{"compound": "La2O6SnZn", "space_group": "P2_1/c, monoclinic", "method": "r2SCAN, without spin-orbit coupling, averaged at 300 K", "average effective mass of holes [mₑ]": 1.40}
{"compound": "GeO8TiZr2", "space_group": "Cmmm, orthorhombic", "method": "r²SCAN", "heat of formation [eV atom⁻¹]": -3.04}
{"compound": "BaBiClO2", "space_group": "Cmcm, orthorhombic", "system": "temperature: 300, mass of: Ba, mass: 87.6", "method": "Boltzmann equation in r2SCAN, with Ba's mass set to 87.6", "orientation-averaged phonon thermal conductivity at 300 K from the Boltzmann transport equation using r²SCAN and a modified mass for one element [W/m-K]": 3.43, "lattice thermal conductivity along the most conductive direction at 300 K (BTE, r2SCAN, atomic mass of one element changed) [W/m-K]": 5.93, "lattice thermal conductivity along the least conductive direction at 300 K (BTE, r2SCAN, one element's atomic mass modified) [W/m-K]": 1.22, "κ_L,max/κ_L,min at 300 K (r²SCAN, BTE, mass of one element modified)": 4.88, "isotopically pure average lattice thermal conductivity at 300 K (r2SCAN, BTE, one element's mass changed) [W/m-K]": 3.44, "mean relative phonon linewidth at 300 K (BTE, r2SCAN, one element's mass changed) [%]": 2.5}
{"compound": "ReTcZn", "space_group": "P-3m1, trigonal", "method": "anisotropic Eliashberg theory in PBEsol", "critical temperature within the anisotropic Migdal–Eliashberg formalism [K]": 2.1}
{"compound": "GeMg2O4", "space_group": "P4_122, tetragonal", "system": "temperature: 300, bands: hse06, carriers: electrons, doping: 19", "method": "phonons at Γ and the response to a field (r2SCAN)", "total (electronic + ionic) dielectric constant passed to AMSET": 8.3, "effective energy of the polar optical phonons [meV]": 84}
{"compound": "MgO6Pb2W", "space_group": "R-3, rhombohedral", "method": "r²SCAN", "heat of formation [eV atom⁻¹]": -2.09}
{"compound": "BeCu", "space_group": "P2_13, cubic", "method": "anisotropic Eliashberg theory in PBEsol", "critical temperature within the anisotropic Migdal–Eliashberg formalism [K]": 5.4}
{"compound": "CrCu2GaO4", "space_group": "P-3m1, trigonal", "experiment": "CuGa0.5Cr0.5O2 (alloy, rhombohedral delafossite, R-3m): optical gap = 3.13 eV (film, 300 K, UV-Vis transmittance)", "method": "HSE", "calculated band gap E_g [eV]": 2.89}
{"compound": "AuNbO2Br4", "space_group": "I4/m", "method": "r2SCAN+rVV10", "total magnetic moment per atom [μB per atom]": 0.00}
{"compound": "AlLa2Mg3", "space_group": "P6_3/mmc, hexagonal", "method": "isotropic Eliashberg theory in PBEsol", "superconducting transition temperature from isotropic Eliashberg theory [K]": 5.4}
{"compound": "As4In3KLi2", "space_group": "I-4m2, tetragonal", "method": "r²SCAN", "V/N [Å3/atom]": 25.5}
{"compound": "NOSnTh2", "space_group": "I-4m2, tetragonal", "method": "r²SCAN", "r2SCAN resistivity of a square wire of width 8 nm at 300 K [micro-ohm cm]": 34.4}